[PET-MAD-S 1.6 (machine-learned potential)] vacancy-ordered double perovskite rubidium hexachlorostannate (No. 225): formation energy = -1.8 eV/atom; vs expt.: formation enthalpy = -1529 kJ/mol (powder, 298 K, solution calorimetry)
[PBEsol+SOC] ordered Hf0.25Zr0.75N (No. 221): computed energy band gap = 0.0 eV
[WC] CaZn3Ga (I4mm): computed energy band gap = 0.0 eV
[r²SCAN] KAs (No. 63): volume = 32 Å^3/atom; vs expt.: KAs (P212121): volume = 34.11 Å³/atom (diffraction)
[r²SCAN] ordered Mg0.4Hg0.2Zn0.4Te (No. 160): formation energy = -0.7 eV/atom
[GGA-PBEsol] bismuth dioxide (No. 15): volume = 14 Å^3/atom; vs expt.: volume = 13.98 Å³/atom (diffraction)
[r²SCAN] LaNiO4 (P-1): volume = 13 Å^3/atom
[HSE06+BSE] SrY2O4 (Fd-3m), on the lattice of SrIn2O4: index of refraction n at a wavelength of 589 nm accounting for electron-hole attraction = 1.948
[PET-OMat-S (machine-learned potential)] PtTiCu2 (Cmmm): shear modulus (VRH average) = 49.64 GPa, isotropic Young's modulus in the Voigt–Reuss–Hill (VRH) scheme = 134.8 GPa, Poisson's ratio (Hill) = 0.358, longitudinal sound velocity v_l (polycrystalline) = 4.520 km/s, transverse sound velocity v_t of the polycrystalline aggregate = 2.125 km/s, Debye characteristic temperature from elastic data = 295.6 K
[GGA-PBEsol] ordered Ba0.5Sr1.5MgSbAs (No. 8): K_0 = 38 GPa
[r²SCAN] MgZn2Hg3Se4Te2 (No. 8): average bond length from Zn to its 4 closest atoms = 2.550 Å, average bond length from Hg to its 4 closest atoms = 2.734 Å
[r²SCAN] AuIrO2 (No. 194): computed energy band gap = 1.0 eV
[GGA-PBEsol] ordered Na0.5Li0.5MgBN2 (No. 21): one-third of the trace of the high-frequency dielectric tensor = 3.148, direction-averaged n(0) = 1.774
[SCAN+rVV10] Ag3Sn (No. 139): N(E) within ~0.2 eV of E_F = 0.275 states/eV per atom, mean Fermi speed = 9.509 10⁵ m/s
[LDA] RbCa2Cl5 (No. 71), +3.6% shear, axes [010] and [100]: elastic strain energy = 0.944 meV/atom, shear stress = 0.337 GPa
[r²SCAN] MgTiRhAl (No. 216) (remark: without LO-TO splitting): top zone-centre optical mode = 370 cm-1